{"compound": "Ge3Si3N8", "space_group": "P-6", "system": "B substituting for Si, 1 in 6", "method": "DFT-PBE", "remark": "doubtful: the moment doesn't fit the electron count, so bands are partly filled on this k-mesh", "M_tot per cell [Bohr magnetons]": 0.779, "largest atomic spin magnetic moment [Bohr magnetons]": 0.114}
{"compound": "3R-MoS2", "space_group": "#160", "system": "nanosheet, 4 layers thick", "method": "r²SCAN+rVV10", "remark": "doubtful", "CBM depth below vacuum [eV]": 4.37, "measured": "MoS2 (P63/mmc): electron affinity 4 eV"}
{"compound": "Hf2ZrSe6", "space_group": "#162", "system": "nanosheet, 4 layers thick", "method": "MACE-MPA-0+D3(BJ) (machine-learned potential)", "cleaving energy [J/m2]": 0.47}
{"compound": "Si7C", "space_group": "#215", "system": "neutral missing Si atom (VSi) (next to 1 C), 32 atoms/cell", "method": "SCAN", "D(E) averaged from about 0.4 eV below to about 0.4 eV above E_F [states/eV per atom]": 0.190}
{"compound": "CsCl-type MnRh", "system": "(110)-oriented surface, 10.6 Å thick film", "method": "DFT-PBEsol", "work function φ [eV]": 4.66}
{"compound": "PtPdSi", "space_group": "#189", "method": "DFT-PBEsol", "V/N [Å³/atom]": 14.2}
{"compound": "GeSi3", "space_group": "#6", "method": "WC", "calculated largest gap near E_F [eV]": 0.394, "calculated energy gap between occupied and unoccupied states [eV]": 0.394}
{"compound": "CoV2Se4", "space_group": "C2/m", "method": "DFT (r2SCAN)", "calculated bandgap [eV]": 0.00}
{"compound": "TiNbGe2", "space_group": "Amm2", "method": "DFT-PBEsol", "D(E) averaged from about 0.4 eV below to about 0.4 eV above E_F [states/eV per atom]": 0.597}
{"compound": "chalcostibite CuSbS2", "space_group": "Pnma", "system": "(100) surface, 12.0 Å film", "method": "DFT (r2SCAN)", "calculated bandgap [eV]": 0.31, "measured": "bulk CuSbS2 (Pnma): band gap 1.5 eV"}
{"compound": "HfS2", "space_group": "#194", "system": "nanosheet, 4 layers thick", "method": "rVV10", "IP [eV]": 6.44}
{"compound": "MnP", "space_group": "#62", "system": "(100)-oriented surface, 7.7 Å thick film", "method": "DFT-PBEsol", "work function φ [eV]": 4.91}
{"compound": "NbWC2", "space_group": "#123", "method": "PW91", "D(E) averaged from about 0.4 eV below to about 0.4 eV above E_F [states/eV per atom]": 0.423}
{"compound": "Ga3PAs2", "space_group": "#44", "system": "(100)-oriented surface, 4.0 Å thick film", "method": "PBE+D3", "calculated direct gap E_g,dir [eV]": 1.859}
{"compound": "Li4RhH4", "space_group": "#87", "system": "Pd incorporated on the Rh sublattice (PdRh), substituted fraction x = 1/4", "method": "PET-OMat-S (machine-learned potential)", "energy of substitution [eV]": 0.43}
{"compound": "cubic CaRuO3", "space_group": "Pm-3m", "method": "DFT-PBE", "V/N [Å³/atom]": 12.0, "measured": "CaRuO3 (Pnma): volume 11.29 Å³/atom (diffraction)"}
{"compound": "ZrTe2", "space_group": "#164", "system": "Br incorporated on the Te sublattice (BrTe), 5.56% Br doping, -0.75% biaxial strain in the (0001) plane", "method": "DFT (LDA)", "remark": "doubtful: the k-mesh, or the interpolation on it, may be too coarse", "D(E) averaged from about 0.4 eV below to about 0.4 eV above E_F [states/eV per atom]": 0.370}
{"compound": "perovskite LaLuO3", "system": "(001)-oriented surface, 11.6 Å thick film", "method": "DFT-PBE", "surface energy [J/m2]": 1.11}
{"compound": "CsK3P2O6F2", "space_group": "#31", "method": "DFT-PBEsol", "electron effective mass [m_0]": 0.51}
{"compound": "rutile HfO2", "space_group": "P42/mnm", "system": "(001) surface, 4.9 Å film", "method": "DFT (r2SCAN)", "CBM depth below vacuum [eV]": 1.87, "measured": "HfO2 (phase not stated): electron affinity 2.5 eV"}
{"compound": "NaBaBi", "space_group": "P31m", "system": "neutral Bi vacancy (next to 6 Ba and 3 Na), 27-atom cell", "method": "HSEsol", "largest atomic spin magnetic moment [Bohr magnetons]": 0.032}
{"compound": "In3GaS4", "space_group": "Pm", "method": "PBE+D3(BJ)", "average nearest-neighbor distance around S (CN = 3) [Å]": 2.488}
{"compound": "Lu2TaNbO8", "space_group": "#3", "system": "neutral Ta on the Lu site (TaLu) (site 1 of 2), 24 atoms/cell", "method": "mBJ", "M_tot per cell [Bohr magnetons]": 2, "largest atomic spin magnetic moment [Bohr magnetons]": 0.807}
{"compound": "HCdOCl", "space_group": "#186", "system": "Br incorporated on the Cl sublattice (BrCl), substituted fraction x = 1/8", "method": "HSE06@PBE", "calculated largest gap near E_F [eV]": 3.496, "calculated energy gap between occupied and unoccupied states [eV]": 3.496}